Cs3KF4 (Pm-3m) / PBE (remark: doubtful: the cell and its end members may not have kept one structure) / energy of mixing ΔE_mix (reference states: CsF and KF, both in space group Fm-3m) 31.86 meV/atom
defect chalcopyrite CdGa2S4 (I-4) / LDA / reciprocal of the direction-averaged inverse hole effective mass 0.412 m₀ [expt.: hole mass 0.59 m_e (single crystal, 10 K, analysis of measured exciton spectra)]
HfSiC2 (P3m1), biaxial ε∥ = +1.6%, (0001) plane / PBEsol / polycrystalline transverse sound velocity 2.943 km s⁻¹ / θD from elastic constants 415.3 K
Nb3TaN4 (P-6m2) / r2SCAN / calculated energy band gap 0.00 eV